DFT results

- Al3Ga3InYN8 (No. 6): PBE effective mass of electrons 0.23 m_e
- CuAgNa2I4 (No. 111): PBEsol effective mass of electrons 0.24 m_e
- boron nitride (No. 216), Al_{B}, 1 out of 27: HSE06 theoretical largest gap near EF 5.602 eV, theoretical energy of the lowest unoccupied state relative to the highest occupied state 5.602 eV; vs lab value: undoped BN (cubic, F-43m): band gap 6.4 eV
- Zn2TeSe (No. 115): PBEsol lattice parameter a 4.144 angstrom, unit cell dimension c 5.838 angstrom
- Al2CuCo (No. 123): optB88-vdW density of states within about 0.4 eV of the Fermi energy 0.437 states/eV per atom
- (001)-oriented Co5Fe surface (No. 10), d_slab = 12.0 Å: PBEsol avg. NN distance rNN 2.422 angstrom, height difference between the highest and lowest nuclei in the film 10.01 angstrom, minimum interatomic distance 2.404 angstrom
- CrB-type VB (Cmcm), (001) surface, 8.9 Å film: PBE work function 3.92 eV
- 3R-CaSi2 (R-3m), (10-11) surface, 9.7 Å film: r²SCAN density of states within about 0.2 eV of the Fermi energy 0.520 states/eV per atom
- Ba2BiNbO6 (I4/m): optB88-vdW enthalpy of formation -2.85 eV per atom
- W3GeSi5 (No. 42): PET-OMAD-S (machine-learned potential) enthalpy of formation -0.36 eV per atom
- In2S3 (R-3c), (0001) surface, 11.7 Å film: PBE valence band maximum below the vacuum level 6.76 eV
- (100)-oriented RhRu surface (No. 5), d_slab = 12.6 Å: PBEsol avg. NN distance rNN 2.586 angstrom, height difference between the highest and lowest nuclei in the film 11.22 angstrom, minimum interatomic distance 2.500 angstrom
- ZrHf3O8 (No. 121): PBEsol enthalpy of formation -3.52 eV per atom
- perovskite YTiO3 (Pnma): HSE06 largest on-site spin moment 0.850 μ_B; vs lab value: ordered moment 0.753 μB (for Ti, 2 K, neutron powder diffraction)
- Sn2TaS3Se3, v_{Sn}^{×} (next to 2 S and 4 Se) in a sheet, 27 atoms per supercell, pure elements as reference: PBE defect formation energy 2.24 eV
- (11-20)-oriented zinc zirconate surface (No. 161), d_slab = 10.6 Å: revPBE (remark: doubtful: it includes the strain energy of another functional's geometry) surface formation energy 1.19 J m⁻²